First-principles data

Crystal  Space group  Case  Functional  Remark  Result  expt.
TlI-type SnS  -  -  rev-vdW-DF2  -  electron effective mass m* 0.20 m_0  SnS (orthorhombic, Pnma): electron mass 0.45 m_e (density-of-states)
Mo2Co  Fm-3m, no. 225  pressure: 2.5 GPa  DFT (PBE)  not the ground state; doubtful  total magnetic moment per atom 0.08 μB per atom  -
CuSbS2  Pnma  -  DFT (PBEsol)  -  calculated direct band gap 0.928 eV  smallest direct gap 1.41 eV (orthorhombic chalcostibite, powder, UV-VIS-NIR diffuse reflectance)
Zr2HfTiO8  P1, no. 1  biaxial ε_∥ = +1%, (100) plane  DFT-LDA  -  ε_⊥ (normal to the (100) plane) -0.699 %  -